formula & space group & system & method & remark & net spin moment [μB/atom] & expt. \\
\hline
NiPdPt$_{8}$ & P4/m & -1.6% biaxial strain in the (001) plane & PBEsol & - & 0.1 & - \\
Cs$_{2}$F$_{5}$MoO & I4mm & -3.6% biaxial strain in the (001) plane & HSE06 & - & 0.1 & - \\
CsOsF6 & R-3 & - & r2SCAN & - & 0.4 & - \\
MnO$_{2}$Pd & R-3m & - & r2SCAN & - & 1.0 & - \\
VFeSb & P63/mmc & - & r2SCAN & doubtful & 0.8 & - \\
MnCo2Al & Fm-3m & -0.8% biaxial strain in the (001) plane & r2SCAN-L & - & 1.0 & unstrained MnCo2Al (Fm-3m): saturation moment per atom 1 μB \\
L10 NiFe & P4/mmm & - & HISS & doubtful: the cell isn't fully relaxed & 2.1 & NiFe (alloy, Fm-3m): saturation moment per atom 1.64 μB (magnetic induction) \\
AuCsMnTe$_{2}$ & Cmme & - & r2SCANh & not the ground state & 1.0 & - \\